Computed values

According to r2SCAN, VAl8 in I4/mmm, No. 139 has a magnetic moment of 0.00 μB/atom. According to r2SCAN, barium thiosilicate in Pnma, No. 62 has a vertical energy gap from the conduction band edge to the next band up of 0.05 eV, a minimum energy spacing between the highest and second-highest valence bands near the band edge of 0.00 eV, an effective hole mass mh* along the direction of smallest mass of 1.25 m0, a hole effective mass in the heaviest direction of 1.88 m0, a splitting between the spin-up and spin-down valence band maxima of 0.00 eV and a VB1–VB2 splitting at the VBM of 0.08 eV. According to r2SCAN+rVV10, Nd3SbTe2 in Immm, No. 71 has an E_f of -1.65 eV per atom. At the r2SCAN level, SrCd4Ge2 in Cmmm, No. 65 shows a bulk elastic modulus of 56 GPa. According to r2SCAN, alpha-nickel molybdate has an E_f of -1.84 eV per atom. As measured, it has a formation enthalpy of -251.3 kcal/mol (298 K). According to HSE06, MgZn2S3 in Cmc21, No. 36 has a theoretical band gap Eg of 3.78 eV. At the r2SCAN+rVV10 level, ThNiSn in F-43m shows a theoretical density of 9.74 g/cm3, an energy above the convex hull of competing phases of -93 meV atom⁻¹ and an atomisation energy per atom of 5.64 eV per atom. According to r2SCAN, Ca5Cu2N4 in P4/ncc, No. 130 has a formation energy E_f of the most favorable swap defect between two different elements of 2.34 eV. At the r2SCAN+rVV10 level, the (001) facet of CuIn2PS2 in I-4m2, No. 119 (remark: may be polar) shows a surface energy of 1.24 J/m². At the RPA on RPBE's orbitals, for r2SCAN+rVV10's lowest face level, ZrSi2-type hafnium disilicide shows a γ_RPA of 1.59 J/m². According to r2SCAN, the (110) surface of Ag2InBSe4 in I-4 has a surface energy of 0.30 J/m². According to r2SCAN, Bi4O7 in P-1 has a cell volume per atom of 15.6 Å³/atom. When it is measured, the volume is 15.47 Å³/atom (diffraction). At the evGW0 from r2SCAN level, ordered Sn0.75Ge0.25O2 in Immm, No. 71 shows an Eg^dir (evGW₀) of 3.61 eV. According to HSE06, Lu16V15SbO64 in I-4m2, No. 119 has a theoretical Eg (with SOC) of 4.56 eV. At the PBEsol level, GaTi4N3 in P63/mmc, No. 194 shows a theoretical density of 5.75 g/cm3, an energy above the convex hull of competing phases of -21 meV atom⁻¹ and a DOS at the Fermi level of 0.17 per eV per atom. According to r2SCAN, Pb5Bi2S8 in P-3m1 has a cell volume per atom of 26.8 Å³/atom.